DFT results

Calculations on As4 Si2 Sr3 in C2/c, #15 with r²SCAN (remark: without LO-TO splitting) yield a highest optical phonon frequency at Γ of 471 cm⁻¹. Calculations on NbP (niobium phosphide) in I4<sub>1</sub>md, #109 (biaxially strained by +1.5% in the (100) plane, cell otherwise fixed) with PET-MAD-S 1.6 (machine-learned potential) (remark: without LO-TO splitting) yield a highest optical phonon frequency at Γ of 343 cm⁻¹. In the lab, unstrained NbP (non-centrosymmetric body-centred tetragonal (NbAs type), I41md) shows a highest zone-centre phonon of 389.2 cm⁻¹ (single crystal, 300 K, polarized micro-Raman). Calculations on zircon-type LuVO4 in I41/amd (+1.5% uniaxial strain along [001]) with GGA-PBE (remark: without LO-TO splitting) yield a highest optical phonon frequency at Γ of 879 cm⁻¹. Experiment gives unstrained LuVO4 (I41/amd) a highest zone-centre phonon of 901 cm⁻¹ (Raman). Calculations on CuAu-I ordered In<sub>0.5</sub>Ga<sub>0.5</sub>As (-0.75% equibiaxial strain in (001)) with PET-MAD-S 1.6 (machine-learned potential) (remark: without LO-TO splitting) yield a highest optical phonon frequency at Γ of 241 cm⁻¹. With GGA-PBEsol, we obtain for NaSbF6 in Fm-3m (+1.6% uniaxial strain along [110]) (remark: without LO-TO splitting) a highest optical phonon frequency at Γ of 628 cm⁻¹. With MACE-MPA-0 (machine-learned potential), we obtain for ordered Ge<sub>0.5</sub>Si<sub>0.5</sub>O<sub>2</sub> in Cmmm, #65 (lattice parameters set to SnSiO<sub>4</sub> values) (remark: without LO-TO splitting) a highest optical phonon frequency at Γ of 721 cm⁻¹. Calculations on zinc-blende GaN (at p = 4.5 GPa) with GGA-PBE (remark: without LO-TO splitting) yield a highest optical phonon frequency at Γ of 533 cm⁻¹. Measurements on GaN (F-43m) at ambient pressure find a highest zone-centre phonon of 552 cm⁻¹. Calculations on ordered In<sub>0.5</sub>Ga<sub>0.5</sub>Sb in P3m1, #156 with PET-OMAD-S (machine-learned potential) (remark: without LO-TO splitting) yield a highest optical phonon frequency at Γ of 202 cm⁻¹. Calculations on Rb<sub>4</sub>PtPdC<sub>4</sub> (rubidium platinum palladium carbide) in P-3m1, #164 (+1.5% equibiaxial strain in (0001)) with GGA-PBEsol (remark: without LO-TO splitting) yield a highest optical phonon frequency at Γ of 1822 cm⁻¹. With GGA-PBEsol, we obtain for HfZr2TiO8 in I-42m (-2% biaxial strain in the (110) plane) (remark: without LO-TO splitting) a highest optical phonon frequency at Γ of 739 cm⁻¹. Calculations on SrAgNiAs<sub>2</sub> (strontium silver nickel arsenide) in I-4m2, #119 (+2% equibiaxial strain in (001)) with MACE-MPA-0 (machine-learned potential) (remark: without LO-TO splitting) yield a highest optical phonon frequency at Γ of 179 cm⁻¹. With GGA-PBE, we obtain for SnSiC2 in P63mc (-0.8% biaxial strain in the (0001) plane) (remark: without LO-TO splitting) a highest optical phonon frequency at Γ of 862 cm⁻¹. With CHGNet 0.3.0+D3(BJ) (machine-learned potential), we obtain for InS (indium sulfide) in C2/m, #12 (+1% equibiaxial strain in (010)) (remark: doubtful: it relaxed to a cell whose proportions differ from the given one's by over 8%; without LO-TO splitting) a highest optical phonon frequency at Γ of 166 cm⁻¹. When unstrained InS (Pnnm) is measured, the highest zone-centre phonon is 317.6 cm⁻¹ (single crystal, 300 K, Raman scattering). With MACE-MPA-0 (machine-learned potential), we obtain for InBPSb in R3m (at 3 GPa) (remark: without LO-TO splitting) a highest optical phonon frequency at Γ of 556 cm⁻¹. With DFT-LDA, we obtain for ScPdSn intermetallic in F-43m, #216 (lattice parameters set to ThPdSn values) (remark: without LO-TO splitting) a highest optical phonon frequency at Γ of 142 cm⁻¹. With GGA-PBEsol, we obtain for a 2D form of B1 C1 O1 Sc1 (lattice parameters set to InBCO values) (remark: without LO-TO splitting) a highest optical phonon frequency at Γ of 728 cm⁻¹. Calculations on GaZn₂K in F4̄3m, #216 with PET-MAD-S 1.6 (machine-learned potential) (remark: without LO-TO splitting) yield a highest optical phonon frequency at Γ of 206 cm⁻¹. Calculations on NaO (sodium oxide) in P4<sub>2</sub>/mmc, #131 with GGA-PBEsol (remark: doubtful: the k-mesh, or the interpolation on it, may be too coarse; without LO-TO splitting) yield a highest optical phonon frequency at Γ of 401 cm⁻¹. Experiment gives NaO (P-62m) a highest zone-centre phonon of 793 cm⁻¹ (powder, Raman spectroscopy). Calculations on K<sub>2</sub>TiCl<sub>6</sub> (potassium titanium chloride) in Fm-3m, #225 (lattice parameters set to Rb<sub>2</sub>TiCl<sub>6</sub> values) with GGA-PBE (remark: without LO-TO splitting) yield a highest optical phonon frequency at Γ of 315 cm⁻¹. Calculations on a 2D form of S1 Se1 W1 (under an in-plane biaxial strain of +1%) with GGA-PBEsol (remark: without LO-TO splitting) yield a highest optical phonon frequency at Γ of 415 cm⁻¹. Calculations on TiNbRu<sub>2</sub> intermetallic in P4/mmm, #123 ([110] axis strained uniaxially by -1.5%) with PET-OMat-S (machine-learned potential) (remark: without LO-TO splitting) yield a highest optical phonon frequency at Γ of 292 cm⁻¹. With PET-OMat-S (machine-learned potential), we obtain for ordered Ba<sub>2</sub>PCl<sub>0.2</sub>Br<sub>0.8</sub> in R-3m, #166 (remark: without LO-TO splitting) a highest optical phonon frequency at Γ of 241 cm⁻¹. Calculations on a sheet of C (-0.5% uniaxial strain in its plane, at right angles to a shortest lattice vector) with MACE-MPA-0 (machine-learned potential) (remark: without LO-TO splitting) yield a highest optical phonon frequency at Γ of 1238 cm⁻¹. With GGA-PBEsol, we obtain for InWO3 in Pm-3m (remark: without LO-TO splitting) a highest optical phonon frequency at Γ of 485 cm⁻¹. With GGA-PBE, we obtain for ordered Hf<sub>0.25</sub>Zr<sub>0.75</sub>O<sub>2</sub> in Pmm2, #25 (remark: without LO-TO splitting) a highest optical phonon frequency at Γ of 676 cm⁻¹. With PET-MAD-S 1.6+D3(BJ) (machine-learned potential), we obtain for SnMoS4 in P-6m2 (+1.5% biaxial strain in the (0001) plane) (remark: without LO-TO splitting) a highest optical phonon frequency at Γ of 404 cm⁻¹. Calculations on LaBiAl<sub>2</sub>O<sub>6</sub> (lanthanum bismuth aluminum oxide) in I-42m, #121 with SevenNet-l3i5 (machine-learned potential) (remark: without LO-TO splitting) yield a highest optical phonon frequency at Γ of 717 cm⁻¹. Calculations on NiAs-type MnSe in P6<sub>3</sub>/mmc, #194 with GGA-PBE (remark: without LO-TO splitting) yield a highest optical phonon frequency at Γ of 192 cm⁻¹. With PET-OMAD-S (machine-learned potential), we obtain for S1 Te2 Zn3 in P-3m1, #164 (remark: without LO-TO splitting) a highest optical phonon frequency at Γ of 201 cm⁻¹. With GGA-PBE, we obtain for ordered In₀.₂₅Sc₀.₂₅Al₀.₅N in #111 (same cell size and shape as InGaAl₂N₄) (remark: without LO-TO splitting) a highest optical phonon frequency at Γ of 686 cm⁻¹. Calculations on ordered Mg<sub>0.75</sub>Zn<sub>0.25</sub>O in Pm-3m, #221 with GGA-PBE (remark: without LO-TO splitting) yield a highest optical phonon frequency at Γ of 506 cm⁻¹. With GGA-PBEsol, we obtain for AuAg2Sn in Fm-3m (remark: without LO-TO splitting) a highest optical phonon frequency at Γ of 130 cm⁻¹.